DFT results

GGA-PBEsol gives monoclinic InGaO3 (C2/m) (+1.5% biaxial strain in the (001) plane) an atomic volume of 12.6 Å3/atom. In the lab, unstrained InGaO3 (P63/mmc) shows a volume of 11.42 Å³/atom (diffraction).

revPBE predicts that Pb₃SnS₂Se₂ (Pmmm) (-3% axial strain in the [100] direction) has an atomic volume of 28.5 Å3/atom.